Simulation summary

- SrO3 [Aea2, No. 41]: hybrid DFT (HSE06) net magnetization 0.00 Bohr magnetons per atom
- MgVO2 [R-3m, No. 166]: r2SCAN+U net magnetization 0.00 Bohr magnetons per atom
- Lu7Bi8RhO32 [C2, No. 5]: B3LYP net magnetization 0.00 Bohr magnetons per atom
- Co16Si15Bi [Fm-3m, No. 225]: DFT (r2SCAN) net magnetization 0.43 Bohr magnetons per atom
- Mg2IrAg [P4/mmm, No. 123]: r2SCAN+rVV10 net magnetization 0.00 Bohr magnetons per atom
- Ta3Si [P42/n]: DFT (r2SCAN) net magnetization 0.00 Bohr magnetons per atom
- Cu2O(SO4) [C2/m, No. 12]: DFT (r2SCAN) net magnetization 0.00 Bohr magnetons per atom [measured: CuS0.5O2.5 (alloy, C2/m): saturation moment per atom = 0.0575 μB (along b, 1.5 K, neutron diffraction)]
- ZrCu6Si2 [P-3m1, No. 164]: DFT (r2SCAN) net magnetization 0.00 Bohr magnetons per atom
- Rb3Sc2Cl9 [R-3c, No. 167]: r2SCAN+rVV10 net magnetization 0.00 Bohr magnetons per atom
- ordered In1.5Al0.5O3 [R-3, No. 148]: DFT (r2SCAN) net magnetization 0.00 Bohr magnetons per atom
- LaBi3S6 [P21/m]: r2SCAN+rVV10 net magnetization 0.00 Bohr magnetons per atom
- Ba8SnW16O51(TeO3)7 [Cm, No. 8]: DFT (r2SCAN) net magnetization 0.00 Bohr magnetons per atom
- MgInGaS4 [P4122, No. 91]: DFT (r2SCAN) net magnetization 0.00 Bohr magnetons per atom
- Pb2ZrTiO6 [P4mm, No. 99]: hybrid DFT (HSE06) net magnetization 0.00 Bohr magnetons per atom
- rhombohedral CrCl3: r2SCAN+U+rVV10 (remark: the magnetic order is undecided) net magnetization 0.75 Bohr magnetons per atom [measured: saturation moment per atom = 0.72 μB (in a saturating field, magnetometry)]
- BiBO3 [P21/c, No. 14]: DFT (r2SCAN) net magnetization 0.00 Bohr magnetons per atom
- K2TiO3 [Cmcm, No. 63]: DFT (r2SCAN) net magnetization 0.00 Bohr magnetons per atom
- Rb2NaCeF6 [Fm-3m, No. 225]: HSEsol (remark: the magnetic order is undecided) net magnetization 0.10 Bohr magnetons per atom
- LiIr [Pmmn, No. 59]: DFT (r2SCAN) net magnetization 0.00 Bohr magnetons per atom
- SrMo4O12 [Im-3m, No. 229]: r2SCAN+U net magnetization 0.03 Bohr magnetons per atom
- Y3SnSe2 [C2/m]: DFT (r2SCAN) net magnetization 0.00 Bohr magnetons per atom
- Na2Mg3Br8 [R-3m, No. 166]: DFT (r2SCAN) net magnetization 0.00 Bohr magnetons per atom
- Ca7SnV8O16 [C2, No. 5]: hybrid DFT (HSE06) net magnetization 0.00 Bohr magnetons per atom
- CdGaAlTe4 [I-4, No. 82]: HSE06+D3 net magnetization 0.00 Bohr magnetons per atom